crystal  symmetry  case  method  theoretical bandgap [eV]  lab value
Ge4SeS3  R3m  -  PBE0  1.39  -
Si2GeN4  P2_1/m  -  r²SCAN  4.28  -
Cd3ZnSSe3  Cm  +3% biaxial strain in the (001) plane  PBE+D3  0.57  -
NbV3C2N2  Pmm2  on the lattice of NbW3C2N2  PBE  0.00  -
cubic dirubidium selenide  -  -  GW (G0W0 from PBE)  3.26  -
InAl5N6  P3m1  at 10 GPa  LDA  1.55  -
TaNbV2O10  Pm  uniaxial strain ε = +1% along [010]  PBE  1.47  -
WMoO6  P4/nmm  (001) in-plane biaxial strain of +1%  HSE06@PBE  1.78  -
TiMo6  Fmmm  -  r²SCAN  0.00  -
MnZnS2  Cm  (001) in-plane biaxial strain of +0.5%  HSE06  2.99  -
WNbC2  R-3m  -  PBEsol  0.00  -
SnS2 (tin(IV) sulfide)  Pa-3  -  PBEsol  0.00  SnS2 (P-3m1): band gap = 2.31 eV
BaSr2Sn3O6  C2  (001) in-plane biaxial strain of -2.4%  HSE03  0.56  -
Ag2ZnSnS4  I-42m  -  r²SCAN  0.53  -
Ge5SiN8  R-3m  -  PBE0@PBE  4.11  -
In2GaS3  Immm  (001) in-plane biaxial strain of +1.5%  PBE  0.00  -
MgZnO2  Pmma  (100) in-plane biaxial strain of +2%  HSE06@PBE  3.10  MgZnO2 (alloy, P63mc): band gap = 4.5 eV (film)
AlB7N8  Imm2  external pressure of 1.5 GPa  LDA  2.55  -
GaNO4  P3_221  using the AlNO4 cell parameters  HSE06@PBE  5.77  -
VS2 (vanadium(IV) sulfide)  -  ultrathin sheet, +1% in-plane biaxial strain  HSE06  0.83  -
BN (boron nitride)  -  ultrathin sheet, uniaxial Δa/a_0 = +1.2%, with a the shortest lattice vector  HSEsol  5.78  -
FePt2Ni  P4/mmm  +2% uniaxial strain along [001]  MS2  0.00  -
HgSnS2  P-6m2  -  HSE03  0.53  -
MgHgS2  R3m  +3% biaxial strain in the (0001) plane  HSE06@PBE  1.54  -
ZrV2IrSi4  Pm  using the ZrTa2IrSi4 cell parameters  PBE  0.00  -
MgGaAlSe4  I-4  external pressure of 1 GPa  r²SCAN  2.98  -
Cs2SeBr3I3  R3m  -  HSE06@PBE  1.91  -
Cd2ZnSe3  P3m1  -  LDA  0.39  Cd2ZnSe3 (alloy, P63mc): band gap = 1.99 eV (295 K, photoluminescence)
ScGaAl2N4  Pm  -  HSE06  4.54  -
La3NbO7  Cmcm  -1.2% uniaxial strain along [100]  TPSS  3.09  unstrained La3NbO7 (phase not stated): band gap = 3.9 eV (powder)
RuIr2Co  C2/m  (001) in-plane biaxial strain of +0.8%  BLYP  0.00  -
Cd2HgS2Se  Imm2  -  PBEsol  0.21  -